First-principles data

formula & space group & theory & volume [Å^3/atom] & experiment \\
\hline
β-lithium orthotantalate & - & r²SCAN & 9 & volume 9.43 Å³/atom (293 K, diffraction) \\
beta-yttrium disilicate & C2/m & r²SCAN & 13 & volume 12.92 Å³/atom (280 K, diffraction) \\